formula  symmetry  system  functional  computed smallest valence-to-conduction band gap at the same k-point [eV]  expt.
KF  Fm-3m  +1.2% biaxial strain in the (111) plane  PBEsol+D3(BJ)  6.314  unstrained KF (Fm-3m): optical gap = 9.8 eV (lowest absorption peak)